Simulation summary

At the r²SCAN level, Au4CuIn2Sn (No. 25) (at 12 GPa) shows a lattice constant a of 3.171 Å, a lattice constant b of 4.327 Å, a lattice constant c of 10.43 Å, a density of 13.92 g/cm³, a mean distance to the nearest neighbour of 2.702 Å and a shortest distance from In to its first shell of neighbours of 2.581 Å.
At the GGA-PBEsol level, Ba3In2O6 (I4/mmm) (-2.4% biaxial strain in the (100) plane) (remark: doubtful) shows a lattice constant c of 21.11 Å and a shortest distance from Ba to its first shell of neighbours of 2.511 Å. When unstrained Ba3In2O6 (I4/mmm) is measured, a = 4.192, c = 21.689 Å (diffraction).